Calculated properties

Within vdW-DF-cx, a sheet of r-BN [R3m] (4 layers) is found to have a calculated E_gap of 3.72 eV. In the lab, BN (R3m) shows an optical gap of 6.15 eV (film, 1 layer, 4 K, deep-UV reflectance contrast).

A neutral titanium monovacancy in rocksalt titanium nitride (32-atom supercell, Ti-rich conditions) was studied in DFT (PBE) (remark: doubtful), where its defect formation energy equals 3.41 eV.

Within DFT (PBEsol), a neutral silicon monovacancy in fluorite-type nickel disilicide (simulation box of 24 atoms) is found to have a density of states within about 0.4 eV of the Fermi energy of 0.276 states/eV per atom.

A neutral sulfur monovacancy in TaSTe [I-4m2] (simulation box of 24 atoms) was studied in DFT (LDA) (remark: doubtful), where its density of states within about 0.4 eV of the Fermi energy equals 0.645 states/eV per atom.

Within r²SCAN+D3(BJ), ordered In0.5Ga0.5Te [P-6m2] is found to have a lattice constant a of 4.186 angstrom, a c-axis length of 17.49 angstrom, a mass per unit volume of 5.505 g/cm3, a mean nearest-neighbour distance of 2.681 angstrom and an average nearest-neighbor distance around Ga (CN = 4) of 2.633 angstrom.

La3TeS2 [I4/mmm] was studied in PET-OMAD-S (machine-learned potential), where its ΔE_f equals -1.77 eV atom⁻¹.

The (110) surface of Hf3TiC2N2 [P4mm] (11.4 Å film) was studied in DFT (PBE), where its mean nearest-neighbour distance equals 2.169 angstrom, its slab thickness d between the centres of the outermost atoms equals 9.321 angstrom and its minimum distance between any two atoms equals 2.027 angstrom.

Within DFT (PBEsol), a thin film exposing the (100) face of MnLaAs (thickness ≈ 8 Å, indices referred to the ordered cell, Pr substituted for the outermost La) is found to have a mean nearest-neighbour distance of 2.508 angstrom, a z_max − z_min of the atomic positions of 6.062 angstrom and a nearest-neighbour separation between a substitutional atom and the host film of 2.838 angstrom.

Within DFT (PBEsol), a thin film exposing the (110) face of gallium antimonide (~9 Å thick, outermost Sb replaced by As) is found to have an ionization energy of 4.75 eV.

Within HSE06@PBE, a (010)-oriented ordered In0.8Al0.2P0.6As0.4 surface [Cm] (film 4.2 angstroms in thickness) is found to have a calculated E_gap of 2.35 eV.

Within hybrid DFT (HSE06), a free-standing 2D crystal of TiPBr [P3m1] (1L) (remark: doubtful) is found to have a CBM depth below vacuum of 3.82 eV.

Within DFT (PBEsol), neutral antisite lanthanum on the barium sublattice in TaLaBa2O6 [C2/m] (simulation box of 30 atoms) is found to have an avg. 1NN radial relaxation around the defect (+ outward, − inward) of -0.281 angstrom and a maximum atomic displacement in the host lattice of 0.296 angstrom.

ordered Cs0.5K0.5Br [P-3m1] was studied in DFT (PBEsol), where its lattice constant a equals 4.708 angstrom, its c-axis length equals 8.375 angstrom, its mass per unit volume equals 3.427 g/cm3, its mean nearest-neighbour distance equals 3.375 angstrom and its minimum distance between any two atoms equals 3.315 angstrom.

Within WC, a (100) film of TiSi (about 7 Å thick, with Zr for the outermost Ti) is found to have a density of states within about 0.2 eV of the Fermi energy of 0.533 states/eV per atom.

a (001)-oriented nickel monosilicide surface [Pmmn] (film 18.7 angstroms in thickness) was studied in DFT (PBEsol), where its density of states within about 0.2 eV of the Fermi energy equals 0.355 states/eV per atom.

Within DFT (PBEsol), ZnCu3O4 [Pmmm] is found to have a mass per unit volume of 7.167 g/cm3, a mean nearest-neighbour distance of 2.077 angstrom, a lattice constant a of 2.990 angstrom, a b-axis lattice constant of 4.153 angstrom, a c-axis length of 5.970 angstrom and an average nearest-neighbor distance around Cu (CN = 6) of 2.102 angstrom.

Within PBE+D2, a (10-10)-oriented CrMoC2 surface [P-3m1] (film 7.3 angstroms in thickness) (remark: doubtful) is found to have a density of states within about 0.2 eV of the Fermi energy of 0.523 states/eV per atom.

Within DFT (r2SCAN), TiLa3O6 [P-62m] is found to have a mean atomic volume of 20.2 Å³/atom.

Within DFT (PBEsol), In3NAs2 [P3m1] is found to have a lattice constant a of 4.028 angstrom and a c-axis length of 10.09 angstrom.

A neutral lutetium monovacancy in spinel CdLu2S4 (simulation box of 28 atoms) was studied in DFT (LDA), where its avg. 1NN radial relaxation around the defect (+ outward, − inward) equals 0.018 angstrom and its maximum atomic displacement in the host lattice equals 0.162 angstrom.

Within DFT (LDA), a (001) film of AlTaO4 (about 10 Å thick) is found to have a CBM depth below vacuum of 4.22 eV.

Within DFT (PBEsol), ordered InGa0.5Al0.5O3 [Cm] is found to have an energy relative to the composition-weighted average of Ga3AlO6 and In3AlO6 in their Cm forms of -58.65 meV/atom.

A free-standing 2D crystal of 4Hb-tantalum diselenide [P63/mmc] (1L) was studied in PBE+D3(BJ), where its density of states within about 0.2 eV of the Fermi energy equals 0.609 states/eV per atom.

Within DFT (PBEsol), a (110)-oriented fct PtCo surface (film 9.4 angstroms in thickness) is found to have a mean nearest-neighbour distance of 2.568 angstrom, a slab thickness d between the centres of the outermost atoms of 7.476 angstrom and a minimum distance between any two atoms of 2.547 angstrom.

a (11-20)-oriented ordered AlP0.5As0.5 surface [P3m1] (film 11.8 angstroms in thickness) was studied in DFT (PBE), where its CBM depth below vacuum equals 4.00 eV.

Within DFT (PBEsol), a (0001)-oriented InScO3 surface [R-3] (film 14.4 angstroms in thickness) is found to have a γ_surf of 1.23 J m-2.

Within DFT (PBE), the (111) surface of Tl [Im-3m] (16.1 Å film) (remark: doubtful) is found to have a γ_surf of 0.21 J m-2. As measured, Tl (phase not stated) has a mean surface energy of 0.562 J/m² (525 to 559 K).

Within DFT (r2SCAN), MgPdO2 [R-3m] is found to have a calculated E_gap of 0.00 eV.

Within DFT (PBE), a (10-10)-oriented wurtzite magnesium oxide surface (film 11.4 angstroms in thickness) is found to have an ionization energy of 5.22 eV. When MgO (Fm-3m) is measured, the ionisation energy is 6.7 eV (MIES).

A free-standing 2D crystal of ordered GaTe0.5Se0.5 [R3m] (2 ML) was studied in MACE-MPA-0+D3(BJ) (machine-learned potential), where its cleavage energy E_cl equals 0.37 J m-2.

a (10-10)-oriented hexagonal gallium phosphide surface (film 13.3 angstroms in thickness) was studied in DFT (PBEsol), where its calculated min. direct gap equals 1.393 eV. In experiments on GaP (P63mc), the band gap is 2.19 eV (nanostructure, film, 10 K, photoluminescence excitation).

Within DFT (r2SCAN), a (100)-oriented NiPdGeSi surface [Pmn21] (film 6.9 angstroms in thickness) is found to have a density of states within about 0.2 eV of the Fermi energy of 0.411 states/eV per atom.